Simulation summary

Task: estimate the r²SCAN result for a Ti substitutional on Ta in orthorhombic Ir2Ta in Pnma, orthorhombic (1 in 8).
Answer: a-axis length 5.540 Å, lattice parameter b 3.943 Å, c 8.348 Å, mean dopant-site bond length (CN = 12) 2.789 Å and per-atom volume change ΔV/V0 -0.606 %

Q: What does r²SCAN give for Hg substituting for In (site 2 of 3) in In5AlP6 in Pmm2 (1 in 10)?
A: The a-axis length is 4.117 Å, the lattice parameter b is 12.40 Å, the c is 5.799 Å, the mean dopant-site bond length (CN = 4) is 2.546 Å and the per-atom volume change ΔV/V0 is -0.243 %.

Task: estimate the r²SCAN result for Zr substituting for Ta in K3Ta2BiO9 in P-3m1 (1 in 4).
Answer: a-axis length 5.769 Å, c 7.084 Å, mean dopant-site bond length (CN = 6) 2.084 Å and per-atom volume change ΔV/V0 2.483 %

Q: What does GGA-PBEsol give for monoclinic BrO9V4 in Cm, monoclinic (middle pair)?
A: The a-axis length is 11.41 Å, the lattice parameter b is 7.183 Å, the c is 11.23 Å and the shortest Br–Br distance is 4.891 Å.

Q: What does r²SCAN give for a Sr substitutional on Ba in tetragonal Ba4NZn4 in I4/mmm, tetragonal (1 in 16)?
A: The a-axis length is 7.894 Å, the c is 8.650 Å, the mean dopant–nearest-neighbour distance is 2.617 Å and the per-atom volume change ΔV/V0 is -0.865 %.

Q: What does r²SCAN give for trigonal CoPdSb2 in P-3m1, trigonal?
A: The a-axis length is 3.975 Å, the c is 5.391 Å, the density is 9.205 g cm⁻³, the mean nearest-neighbour distance is 2.604 Å and the mean interatomic distance between palladium and its 8 nearest neighbouring atoms is 2.743 Å.

Q: What does r²SCAN give for orthorhombic AuTaZn2 in Cmmm, orthorhombic?
A: The a-axis length is 4.067 Å, the lattice parameter b is 4.066 Å, the c is 7.595 Å, the density is 13.45 g cm⁻³, the mean nearest-neighbour distance is 2.764 Å and the mean interatomic distance between gold and its 12 nearest neighbouring atoms is 2.790 Å.

Q: What does r²SCAN give for monoclinic Ag2Pd3Sn in C2/m, monoclinic?
A: The a-axis length is 8.501 Å, the lattice parameter b is 4.229 Å, the c is 5.619 Å, the density is 10.96 g cm⁻³, the mean nearest-neighbour distance is 2.763 Å and the interaxial angle β in the conventional cell is 101.4 degrees.

Q: What does r²SCAN give for a Zn substitutional on Pb in B1 PbSe (1 in 16)?
A: The a-axis length is 6.180 Å, the mean dopant-site bond length (CN = 6) is 3.011 Å and the per-atom volume change ΔV/V0 is 0.077 %.

Q: What does HSE give for monoclinic BC4CsN4 in C2/c, monoclinic?
A: The a-axis length is 7.458 Å and the c is 15.72 Å.

Task: estimate the r²SCAN result for monoclinic Mo3W in P2/m, monoclinic.
Answer: a-axis length 2.738 Å, lattice parameter b 4.456 Å and c 5.230 Å

Task: estimate the r2SCAN+rVV10 result for WMoSTe3 in P21/m.
Answer: a-axis length 5.959 Å, lattice parameter b 3.451 Å, c 14.07 Å, density 7.979 g cm⁻³, mean nearest-neighbour distance 2.563 Å and interaxial angle β in the conventional cell 91.99 degrees

Task: estimate the r²SCAN result for Au substituting for Co (site 3 of 3) in RuCoAl2 in P4mm (1 in 12).
Answer: a-axis length 2.934 Å, c 17.45 Å, mean dopant-site bond length (CN = 8) 2.625 Å and per-atom volume change ΔV/V0 1.476 %

Q: What does r2SCAN+rVV10 give for a Pb substitutional on Ge (site 2 of 6) in monoclinic Ge8S3Se3Te2 in Cm, monoclinic (1 in 16)?
A: The a-axis length is 9.131 Å, the lattice parameter b is 7.712 Å, the c is 11.14 Å, the mean dopant-site bond length (CN = 3) is 2.939 Å and the per-atom volume change ΔV/V0 is 1.900 %.

Q: What does r2SCAN+D3(BJ) give for a Cu substitutional on Sn in trigonal Nb2S8SnZr in P3m1, trigonal (1 in 4)?
A: The a-axis length is 3.504 Å, the c is 23.33 Å, the mean dopant-site bond length (CN = 6) is 2.405 Å and the per-atom volume change ΔV/V0 is -1.863 %.

Task: estimate the GGA-PBEsol result for Zr substituting for Gd in Gd2Sn2O7 in Fd-3m (1 in 8).
Answer: a-axis length 10.44 Å, mean dopant-site bond length (CN = 8) 2.341 Å and per-atom volume change ΔV/V0 -0.407 %

Task: estimate the r²SCAN result for Fe substituting for Ge in Zr4Co7Ge6 in Im-3m (1 in 12).
Answer: a-axis length 7.873 Å, mean dopant-site bond length (CN = 5) 2.430 Å and per-atom volume change ΔV/V0 1.813 %

Task: estimate the r²SCAN result for a Co substitutional on Ir in A15 IrNb3 (1 in 8).
Answer: a-axis length 5.139 Å, mean dopant-site bond length (CN = 12) 2.853 Å and per-atom volume change ΔV/V0 -0.589 %

Q: What does HSE give for a P substitutional on O (5-fold site) in palmierite-type O8Sr3V2 (1 in 32)?
A: The a-axis length is 5.819 Å, the c is 19.97 Å, the mean dopant–nearest-neighbour distance is 2.228 Å and the per-atom volume change ΔV/V0 is 4.188 %.

In experiments on ScAl2 (Fd-3m), the density is 3.017 g/cm³ (X-ray density).
Q: What does r²SCAN give for ScAl2 in P6/mmm?
A: The a-axis length is 4.464 Å, the c is 3.162 Å, the density is 3.010 g cm⁻³, the mean nearest-neighbour distance is 2.726 Å and the shortest nearest-neighbor distance is 2.577 Å.

Task: estimate the r²SCAN result for orthorhombic Pb2SSe in Pmn21, orthorhombic.
Answer: a-axis length 4.294 Å, lattice parameter b 12.17 Å, c 4.318 Å, density 7.730 g cm⁻³, mean nearest-neighbour distance 2.969 Å and shortest nearest-neighbor distance 2.926 Å

Q: What does GGA-PBEsol give for a Si substitutional on Mo in WC-type CMo (1 in 18)?
A: The a-axis length is 2.889 Å, the c is 2.798 Å, the mean dopant-site bond length (CN = 6) is 2.197 Å and the per-atom volume change ΔV/V0 is -0.461 %.

Task: estimate the r²SCAN result for a Mg substitutional on Si in tetragonal SiTa2 in I4/mcm, tetragonal (1 in 8).
Answer: a-axis length 6.203 Å, c 5.068 Å, mean dopant-site bond length (CN = 10) 2.671 Å and per-atom volume change ΔV/V0 1.503 %

Task: estimate the r2SCAN+D3(BJ) result for a Ca substitutional on In (3-fold site) in rhombohedral In3Se4 in R-3m, rhombohedral (1 in 12).
Answer: a-axis length 4.011 Å, c 38.50 Å, mean dopant-site bond length (CN = 3) 2.809 Å and per-atom volume change ΔV/V0 1.425 %

Task: estimate the r²SCAN result for a Cr substitutional on Nb in Cr3Si-type Nb3Pt (1 in 24).
Answer: a-axis length 5.160 Å, mean dopant-site bond length (CN = 14) 2.981 Å and per-atom volume change ΔV/V0 -0.627 %

Task: estimate the r²SCAN result for orthorhombic Ag in Cmcm, orthorhombic (remark: doubtful: the k-mesh, or the interpolation on it, may be too coarse).
Answer: a-axis length 2.883 Å, lattice parameter b 5.038 Å, c 9.529 Å and mean nearest-neighbour distance 2.883 Å

Q: What does r²SCAN give for a Li substitutional on Zn (site 5 of 7) in triclinic HfMgZn11 in P-1, triclinic (1 in 22)?
A: The a-axis length is 5.239 Å, the lattice parameter b is 6.558 Å, the c is 6.676 Å, the mean dopant-site bond length (CN = 12) is 2.735 Å and the per-atom volume change ΔV/V0 is -0.233 %.

Q: What does GGA-PBEsol give for a film, in (0001) orientation, of CoNi2 (about 12 Å thick ({111} on the underlying cubic axes))?
A: The a-axis length is 2.452 Å, the mean nearest-neighbour distance is 2.425 Å and the thickness t measured between outermost atomic centres is 9.924 Å.

As measured, MoPt2Si3 (Pmc21) has a = 3.484, b = 9.151, c = 5.482 Å (293 K, diffraction, on the paper's own axes).
Task: estimate the r²SCAN result for orthorhombic MoPt2Si3 in Pmc21, orthorhombic.
Answer: a-axis length 3.485 Å, lattice parameter b 9.207 Å and c 5.503 Å

Task: estimate the r²SCAN result for trigonal Ga3Ge2NiSc3 in P31m, trigonal.
Answer: a-axis length 6.652 Å and c 3.939 Å

Q: What does GGA-PBEsol give for tetragonal CCoMgNi2 in P4/mmm, tetragonal?
A: The a-axis length is 3.791 Å and the c is 3.682 Å.

Q: What does r²SCAN give for a Si substitutional on P in monoclinic As3Be2PSn2 in C2, monoclinic (1 in 6)?
A: The a-axis length is 12.47 Å, the lattice parameter b is 5.565 Å, the c is 5.574 Å, the mean dopant-site bond length (CN = 2) is 2.247 Å and the per-atom volume change ΔV/V0 is 0.296 %.